DFT results

At the PBEsol level, tetragonal Ba₂ScTaO₆ (space group P4/mmm) (-3.6% biaxial strain parallel to (001)) (remark: doubtful) shows a mean electronic relative permittivity of 5.115 and a long-wavelength refractive index (mean over directions) of 2.262. According to PBEsol, NaTaSe3 (space group R3c) (remark: doubtful) has a mean electronic relative permittivity of 20.82 and a long-wavelength refractive index (mean over directions) of 4.563. According to PBE, vacancy-ordered double perovskite Rb2SnBr6 (space group Fm-3m) (-0.5% biaxial strain in the (110) plane) (remark: doubtful) has a mean electronic relative permittivity of 3.288 and a long-wavelength refractive index (mean over directions) of 1.813. According to RPBE, trigonal AlGaAs₂ (space group P3m1) (using the AlGaP₂ cell parameters) (remark: doubtful) has a mean electronic relative permittivity of 10.22 and a long-wavelength refractive index (mean over directions) of 3.197. According to LDA, trigonal Sn₂S₃Se (space group P3m1) (remark: doubtful) has a mean electronic relative permittivity of 9.776. According to PBE, trigonal Cd₂SSe (space group P3m1) (remark: doubtful) has a mean electronic relative permittivity of 7.148. According to PBEsol, monoclinic Al₂NP (space group Cm) (remark: doubtful) has a mean electronic relative permittivity of 8.377. At the PBE level, zinc-blende AlAs (space group F-43m) shows a mean electronic relative permittivity of 9.533. Experiment gives it an electronic permittivity of 8.16 (zincblende). According to PBEsol, rhombohedral GaP (space group R3̄m) (remark: doubtful) has a mean electronic relative permittivity of 12.61 and a long-wavelength refractive index (mean over directions) of 3.550. Experimentally, GaP (F-43m) has an electronic permittivity of 9.075 (single crystal) and a refractive index of 3.0137 (at 4000 nm, minimum deviation). At the PBE level, orthorhombic GeSnO₄ (space group Cmmm) (remark: doubtful) shows a mean electronic relative permittivity of 4.869. At the PBE level, perovskite KMgF₃ (space group Pm3̄m) (under uniaxial strain of +3% in the [110] direction) shows a mean electronic relative permittivity of 2.094 and a long-wavelength refractive index (mean over directions) of 1.447. Measurements on unstrained KMgF3 (Pm-3m) find an electronic permittivity of 1.85 (single crystal, infrared reflectivity at room temperature) and a refractive index of 1.404 (powder, at 589 nm, grain immersion). At the PBEsol level, Ag2S (space group P21/m) (remark: doubtful) shows a mean electronic relative permittivity of 10.39 and a long-wavelength refractive index (mean over directions) of 3.224. In experiments on Ag2S (P21/c), the refractive index is 3.55 (at 589 nm). According to r2SCAN, trigonal SrCa₂F₆ (space group P3̄m1) (-1.2% biaxial strain parallel to (0001)) has a mean electronic relative permittivity of 2.200. According to r2SCAN, monoclinic In₂GaAlN₄ (space group Cm) (remark: doubtful) has a mean electronic relative permittivity of 6.195 and a long-wavelength refractive index (mean over directions) of 2.489. At the RPBE level, zinc blende ZnS (space group F4̄3m) (under uniaxial strain of -2.4% in the [110] direction) shows a mean electronic relative permittivity of 5.768 and a long-wavelength refractive index (mean over directions) of 2.402. In the lab, unstrained ZnS (zincblende, F-43m) shows an electronic permittivity of 5.14. In the lab, unstrained ZnS (β, F-43m) shows a refractive index of 2.36 (single crystal, at 600 nm). According to PBEsol, InBN2 (space group P3m1) (at 4 GPa) (remark: doubtful) has a mean electronic relative permittivity of 8.015. According to PBE, tetragonal GaAl₂PAs₂ (space group I4̄m2) (+2% biaxial strain parallel to (001)) (remark: doubtful) has a mean electronic relative permittivity of 10.56 and a long-wavelength refractive index (mean over directions) of 3.249. According to PBE, anatase TiO2 (space group I41/amd) has a mean electronic relative permittivity of 6.603, a long-wavelength refractive index (mean over directions) of 2.570 and a birefringence (extraordinary less ordinary index) of -0.111. When it is measured, the electronic permittivity is 6.25 (anatase, at 600 nm), the refractive index is 2.5 (anatase, visible light, approximate average value) and the size of the birefringence is 0.073 (anatase, at 589 nm, uniaxial negative). According to PBEsol, cubic PbF₂ (starting from the CaF2 prototype) has a mean electronic relative permittivity of 3.387, a long-wavelength refractive index (mean over directions) of 1.840 and a birefringence (extraordinary less ordinary index) of 0.000. Experiment gives PbF2 (Fm-3m) an electronic permittivity of 2.9 (fluorite, approximate value) and a refractive index of 1.767 (CaF2 type, at 589 nm). At the PBEsol level, tetragonal SnO₂ (space group P4₂/nmc) (using the ZrO₂ cell parameters) (remark: doubtful) shows a mean electronic relative permittivity of 5.575 and a long-wavelength refractive index (mean over directions) of 2.361. When unstrained SnO2 (P42/mnm) is measured, the refractive index is 2 (mean index). When unstrained SnO2 (rutile, P42/mnm) is measured, the electronic permittivity is 4 (directional average). According to PBE, orthorhombic TaNbN₂ (space group Imm2) (remark: doubtful) has a mean electronic relative permittivity of 23.20 and a long-wavelength refractive index (mean over directions) of 4.817. At the PBE level, orthorhombic Cd₂ZnS₂Se (space group Imm2) (-1.6% biaxial strain parallel to (010)) (remark: doubtful) shows a mean electronic relative permittivity of 6.734 and a long-wavelength refractive index (mean over directions) of 2.595. At the PBE level, tetragonal HfZrO₄ (space group P4̄m2) shows a mean electronic relative permittivity of 5.256, a long-wavelength refractive index (mean over directions) of 2.293 and a birefringence (extraordinary less ordinary index) of -0.138. At the PBE level, MgO (space group F-43m) shows a mean electronic relative permittivity of 3.030, a long-wavelength refractive index (mean over directions) of 1.741 and a birefringence (extraordinary less ordinary index) of 0.000. As measured, MgO (Fm-3m) has a refractive index of 1.7 (infrared material). As measured, MgO (rocksalt, Fm-3m) has an electronic permittivity of 2.94. According to PBEsol, orthorhombic Sn₂GeSiO₈ (space group Cmmm) (under uniaxial strain of +2.4% in the [001] direction) (remark: doubtful) has a mean electronic relative permittivity of 4.472 and a long-wavelength refractive index (mean over directions) of 2.115. At the PBE+D3(BJ) level, 1T-SnSSe (under uniaxial strain of +3.6% in the [112̄0] direction) (remark: doubtful) shows a mean electronic relative permittivity of 10.81 and a long-wavelength refractive index (mean over directions) of 3.288. According to PBE, PbSiO3 (space group Pm-3m) (+1.6% biaxial strain in the (111) plane) has a mean electronic relative permittivity of 6.005, a long-wavelength refractive index (mean over directions) of 2.450, a birefringence (extraordinary less ordinary index) of 0.002 and a lowest optical phonon at the zone centre (negative if imaginary) of -53.99 cm⁻¹. As measured, unstrained PbSiO3 (alamosite, P2/c) has a size of the birefringence of 0.021 (single crystal, at 589 nm). As measured, unstrained PbSiO3 (monoclinic) has a refractive index of 1.961 (at 589 nm, anisotropic crystal). At the r2SCAN level, orthorhombic LiGaAsCl (space group I2₁2₁2₁) shows a mean electronic relative permittivity of 5.622. According to r2SCAN, trigonal Ga₆P₅As (space group P3m1) has a mean electronic relative permittivity of 9.634. At the LDA level, rhombohedral CdCl₂ (space group R3̄m) (+2% biaxial strain parallel to (0001)) shows a mean electronic relative permittivity of 3.656, a long-wavelength refractive index (mean over directions) of 1.912 and a birefringence (extraordinary less ordinary index) of -0.192. When unstrained CdCl2 (R-3m) is measured, the refractive index is 1.714 (at 589 nm, least principal value). At the PBEsol level, monoclinic RbAlBr₄ (space group P2₁/c) shows a mean electronic relative permittivity of 3.608 and a long-wavelength refractive index (mean over directions) of 1.899. At the PBEsol level, cubic ZnMgFeH₆ (space group F4̄3m) shows a mean electronic relative permittivity of 6.960, a long-wavelength refractive index (mean over directions) of 2.638 and a birefringence (extraordinary less ordinary index) of 0.000.